Calculated properties

Task: estimate the HLE16 result for Cu3KS2 (#164).
Answer: orientationally averaged effective hole mass (harmonic average) 1.087 m₀

Task: estimate the r2SCAN result for Zr6Cr3Ir2Pd (Cmmm).
Answer: crystallographic density Dx 9.328 g/cc, average nearest-neighbour interatomic distance 2.831 Å, length of lattice vector a 4.647 Å, unit cell dimension b 13.92 Å, unit-cell edge length c 6.572 Å and average Pd-site bond length (14 nearest neighbors) 3.041 Å

Q: What does HSE06 give for BaSe2Te (#9) (remark: doubtful: it relaxed to a cell whose proportions differ from the given one's by over 8%; without LO-TO splitting)?
A: The maximum zone-center phonon frequency (no LO-TO splitting) is 227 1/cm.

Q: What does r2SCAN give for CdO (#225) (+2.4% biaxial strain in the (001) plane, other dimensions held)?
A: The lowest zone-center optical phonon frequency (negative if imaginary) is 201.5 1/cm.

Q: What does Stillinger-Weber (force field) give for Zn4Hg3Se7 (#146)?
A: The lowest zone-center optical phonon frequency (negative if imaginary) is 60.72 1/cm.

Q: What does rev-vdW-DF2 give for AlAg2Co3 (#12) (remark: doubtful: it includes the strain energy of another functional's geometry)?
A: The formation enthalpy is 0.16 eV per atom.

Task: estimate the r2SCAN result for AlGaScN3 (#107) (-0.8% uniaxial strain along [001]).
Answer: length of lattice vector a 3.064 Å, unit-cell edge length c 12.55 Å, crystallographic density Dx 5.179 g/cc, average nearest-neighbour interatomic distance 2.018 Å, minimum first-shell distance around Ga 1.987 Å and longest Ga bond length in the first coordination shell 2.199 Å

Q: What does PBEsol give for Zn2HgCdS4 (#160) (remark: without LO-TO splitting)?
A: The maximum zone-center phonon frequency (no LO-TO splitting) is 331 1/cm.

Task: estimate the rVV10 result for trigonal Se (P3121) (+3% uniaxial strain along [0001]).
Answer: calculated VBM–CBM gap 0.26 eV
In experiments on unstrained Se (hexagonal (grey, metallic), P3121), the band gap is 1.79 eV (300 K).

Task: estimate the optB88-vdW+SOC result for Ni3CoS4 (#215).
Answer: DOS within ~0.2 eV of EF 0.844 states/eV per atom, largest single-site spin moment (m_max) 0.888 μ_B and largest magnitude of the atomic orbital moment μL 0.007 μ_B

Task: estimate the HSE06+D3(BJ) result for PtSnTiS6 (#146) (at 4 GPa).
Answer: calculated VBM–CBM gap 0.74 eV

Task: estimate the r2SCAN+rVV10 result for cristobalite-type AlPO4 (#82).
Answer: V/N 14.9 Å³/atom
In the lab, AlPO4 (P3121) shows a volume of 12.86 Å³/atom (diffraction).

Task: estimate the HSE06 result for PdNiSc2 (#123).
Answer: formation enthalpy -0.77 eV per atom

Q: What does HSE06 give for wurtzite ZnTe (at 2 GPa)?
A: The calculated Eg^dir is 2.448 eV.
In experiments on ZnTe (P63mc), the band gap is 2.3 eV (nanostructure, micro-photoluminescence of single nanowires at room temperature).

Task: estimate the HSE06 result for CdSnSiO5 (C2/c).
Answer: V/N 12.3 Å³/atom

Task: estimate the LDA result for Ga2MgSe3Te (#1).
Answer: formation enthalpy -0.67 eV per atom

Task: estimate the PET-OMAD-S (machine-learned potential) result for BiCu2Ca2As (#187).
Answer: formation enthalpy -0.61 eV per atom

Task: estimate the SOGGA result for La2ZnN2 (#139) (on the lattice of MgLa2N2).
Answer: calculated VBM–CBM gap 0.00 eV

Q: What does PBEsol give for Zn3Au (#221) (remark: without LO-TO splitting)?
A: The maximum zone-center phonon frequency (no LO-TO splitting) is 180 1/cm.

Task: estimate the WC result for ZnPt6Mg (#225).
Answer: V/N 14.9 Å³/atom

Q: What does r2SCAN give for SrSiN2 (#122)?
A: The V/N is 13.2 Å³/atom.
Experimentally, SrSiN2 (P21/c) has a volume of 13.81 Å³/atom (diffraction).

Task: estimate the BLYP result for TiLaMg6 (#123) (remark: not the ground state).
Answer: DOS within ~0.2 eV of EF 0.646 states/eV per atom, spin polarization near EF 9.62 % and largest single-site spin moment (m_max) 1.194 μ_B

Task: estimate the PBEsol result for AlZnMgEu (#216) (at 1.5 GPa) (remark: without LO-TO splitting).
Answer: maximum zone-center phonon frequency (no LO-TO splitting) 253 1/cm

Q: What does PET-OMat-S (machine-learned potential) give for Al2Ga2InN5 (#160)?
A: The bulk modulus B0 is 162 GPa.